First-principles data

Ta2Nb2Co4Si3Ge (I-42m) | DD-r2SCANH | calculated E_g: 1.48 eV
SrZrAg2 (P4/mmm) | HSE06 | calculated E_g: 0.00 eV
Ru2SrBGe2 (P4/mmm) | r2SCAN | calculated E_g: 0.00 eV
GaAlIn2N3Sb (Pm) | HISS | calculated E_g: 0.00 eV
CrSe2 (R-3m) | HSE06 | calculated E_g: 0.00 eV; vs expt.: CrSe2 (1H (trigonal prismatic) monolayer, P63/mmc): band gap 0.75 eV (monolayer, film, nanostructure, scanning tunneling spectroscopy)
W6SiAs (Pm-3) | LDA | calculated E_g: 0.00 eV
Cd2Pb4Se3STe2 (Cm) | r2SCAN | calculated E_g: 0.57 eV
rhombohedral Ca3SiO5, -1.2% biaxial strain in the (10-10) plane | r2SCAN | calculated E_g: 3.80 eV
Sr2Au3Pb (R-3m), on the lattice of Sr2Au3Ge | HISS | calculated E_g: 0.00 eV
Sr2KO6I (R-3) | HSE06 | calculated E_g: 4.69 eV
InGeAlTe3 (P3m1) | WC | calculated E_g: 0.00 eV
cubic CdS (F-43m), +2% uniaxial strain along [001] | PBEsol | calculated E_g: 0.97 eV; vs expt.: unstrained CdS (cubic, F-43m): band gap 2.5 eV (direct)
MnSe2 (P6_3/mmc), on the lattice of VSe2 | HSE06 | calculated E_g: 0.00 eV
zincblende Si0.5Ge0.5, +4.5% shear strain between [001] and [110] | PBEsol | calculated E_g: 0.17 eV; vs expt.: Si0.5Ge0.5 (alloy, amorphous): optical gap 1.45 eV (film, hydrogenated a-Si,Ge:H, about 50 at.% Ge, glow discharge, Tauc plot)
SnNaAs (P3m1) | TASK | calculated E_g: 1.36 eV; vs expt.: SnNaAs (P63mc): band gap 0.65 eV (powder, diffuse reflectance)
Ir4LuLaB4N2 (Cmmm) | r2SCAN | calculated E_g: 0.00 eV